Computed values

Formula  Space group  Method  Volume [Å³ per atom]  lab value
Bi2Sb2Se3STe2  Pm  PET-OMat-S+D3(BJ) (machine-learned potential)  28.7  -
α-PbO2-type GeO2  -  SevenNet-0+D3(BJ) (machine-learned potential)  9.4  GeO2 (P42/mnm): volume 9.23 Å³/atom (diffraction)
Pd4Te7S  R3  PET-OMat-S (machine-learned potential)  24.2  -
orthorhombic BaCl2  Pnma  PET-MAD-S 1.6 (machine-learned potential)  29.6  volume 29.24 Å³/atom (diffraction)